Calculated properties

Calculations on sulfur replacing arsenic (site 1 of 6) in ordered In<sub>0.625</sub>Ga<sub>0.375</sub>As in Pmm2, no. 25 (on 1 of 16 sublattice sites) with DFT (r2SCAN) (remark: doubtful) yield a substitutional energy of 0.1 eV.
Calculations on the (11-20) Ba1 Nb1 O6 Rh1 surface in P312, no. 149 (5.3 Å thick layer) with hybrid DFT (HSE06) yield a calculated minimum direct band gap of 2.195 eV and a maximum site-projected spin moment of 0.000 μB.
Calculations on the (11-20) Ca1 Co1 Ga4 Ni2 surface in R-3m, no. 166 (6.0 Å thick layer) with DFT (r2SCAN) yield a work function of 4.2 eV.
With DFT (r2SCAN), we obtain for a (100) film of Al1 Mo1 (thickness ≈ 8 Å, Pt substituted for the outermost Al) a work function of 4.0 eV.
With HSEsol, we obtain for neutral antisite cobalt on the magnesium sublattice in C2 Co6 Ga1 Mg1 in Fm-3m, no. 225 (periodic cell with 40 atoms) (remark: doubtful) a net magnetic moment of the simulation cell (spin only) of 33.65 μB.
Calculations on In1 Sr2 in P31m, no. 157 with OFR2 yield a density of electronic states g(E) within roughly 0.4 eV on either side of the Fermi level of 0.919 states/eV per atom.
Calculations on niobium replacing magnesium in chalcopyrite MgSiAs<sub>2</sub> (on 1 of 16 sublattice sites) with DFT (r2SCAN) (remark: doubtful) yield a net magnetic moment of the simulation cell (spin only) of 3 μB and a maximum site-projected spin moment of 1.665 μB.
Calculations on the (001) surface of ScPd4Au5 in P-1 (18.2 Å film) with r2SCAN+SOC yield a work function of 4.9 eV.
With DFT (LDA), we obtain for Mn1 S4 Sc2 in C2/m, no. 12 a maximum site-projected spin moment of 4.532 μB. When Mn1 S4 Sc2 (cubic spinel, Fd-3m) is measured, the ordered moment is 5.27 μB (single crystal, for Mn, 1.38 K, single-crystal neutron diffraction refinement).
With OFR2, we obtain for Re substituting for Ni in Ni in Fm-3m (1 in 27) (remark: doubtful: it includes the strain energy of another functional's geometry) a substitutional energy of 0.3 eV.
With DFT-PBEsol, we obtain for CuIrS2 in C2/m a V/N of 16 Å^3/atom.
Calculations on zinc replacing gallium in Al2 Ga1 N4 Y1 in Pm, no. 6 (on 1 of 4 sublattice sites) with r2SCAN+rVV10 yield a net magnetic moment of the simulation cell (spin only) of 1 μB and a maximum site-projected spin moment of 0.206 μB.
With DFT-PBEsol, we obtain for the (10-10) surface of Mg4AuZn3 in R-3m (4.0 Å film) (remark: doubtful) a density of electronic states g(E) within roughly 0.2 eV on either side of the Fermi level of 0.415 states/eV per atom.
With optB86b-vdW, we obtain for the (100) Fe2 Ni1 W1 surface in I-4m2, no. 119 (5.4 Å thick layer) (remark: doubtful: it includes the strain energy of another functional's geometry) a surface energy γ of 3.4 J m⁻².
With DFT-PBEsol, we obtain for the (11-20) Ba1 Ge2 Mg2 Zn2 surface in R-3m, no. 166 (11.2 Å thick layer) a density of electronic states g(E) within roughly 0.2 eV on either side of the Fermi level of 0.251 states/eV per atom.
Calculations on a (100) film of Co2 Ni5 Pd2 (≈10-Å-thick layer with the outermost Co substituted by Mn, indices in the ordered crystal's lattice basis) with DFT-PBEsol yield a mean nearest-neighbour distance of 2.447 Å, a thickness d from the bottommost to the topmost atom of 9.808 Å and a nearest-neighbor distance between a substituted site and the rest of the film of 2.457 Å.